With DFT-HSE06, we obtain for KNaBr2 in R-3m a calculated E_gap of 5.5 eV.

With DFT-HSE06, we obtain for Tl2PbS2 in P-3m1 a calculated E_gap of 0.3 eV.

With DFT-r2SCAN, we obtain for Li4Ca3(CO3)5 in C2 a calculated E_gap of 5.2 eV.

With DFT-HSE06, we obtain for SrNb2O6 in P-3 a calculated E_gap of 5.5 eV. When SrNb2O6 (P21/c) is measured, the band gap is 4.18 eV (powder, UV-vis diffuse reflectance absorption edge).

Calculations on Na3VSeS3 in Cc with DFT-r2SCAN yield a calculated E_gap of 1.2 eV.

With DFT-HSE06, we obtain for Li2BaMg2Si2 in R-3m a calculated E_gap of 0.0 eV.

With DFT-HSE06, we obtain for Rb2CaMg(BO3)2 in P-3m1 a calculated E_gap of 5.6 eV.

Calculations on Sr2RuH6 in Fm-3m with DFT-HSE06 yield a calculated E_gap of 3.7 eV.

With DFT-HSE06, we obtain for CaZnSn in F-43m a calculated E_gap of 0.9 eV.

Calculations on Ta2Nb in Fmmm with DFT-r2SCAN yield a calculated E_gap of 0.0 eV.

Calculations on tin monoxide in Pmn2_1 with r2SCAN+rVV10 yield a calculated E_gap of 1.7 eV. When SnO (P4/nmm) is measured, the band gap is 0.7 eV (indirect, optical absorption).

Calculations on Ti3InN in Pm-3m with r2SCAN+rVV10 yield a calculated E_gap of 0.0 eV.

With DD-r2SCANH with spin-orbit coupling, we obtain for scheelite-type BaWO4 in I41/a a calculated E_gap of 7.9 eV.

With an optimally tuned hybrid with spin-orbit coupling, we obtain for Cs2AgGaCl6 in Fm-3m a calculated E_gap of 3.8 eV.

With DFT-r2SCAN, we obtain for barium azide in C2/m a calculated E_gap of 3.0 eV.

With DFT-PBE, we obtain for cubic perovskite SrTaO3 a calculated E_gap of 0.0 eV.

With DD-r2SCANH with spin-orbit coupling, we obtain for tetragonal LiYO2 a calculated E_gap of 7.3 eV.

Calculations on RhPS in P2_13 with DD-r2SCANH with spin-orbit coupling yield a calculated E_gap of 2.0 eV.

With r2SCAN+rVV10, we obtain for CsPt2Al2 in I4/mmm a calculated E_gap of 0.0 eV.

Calculations on rhombohedral PrOF with DFT-HSE06 (remark: 4f levels left out) yield a calculated E_gap of 5.9 eV.

With DFT-HSE06, we obtain for K2Ni3Te4 in Fmmm a calculated E_gap of 0.9 eV.

Calculations on GeAs2Te4 in R-3m with DFT-HSE06 yield a calculated E_gap of 0.5 eV.

With DFT-HSE06, we obtain for Ba3In2WO9 in P-3m1 a calculated E_gap of 3.9 eV.

With DFT-r2SCAN, we obtain for Na2TeO3 in Cc a calculated E_gap of 3.5 eV.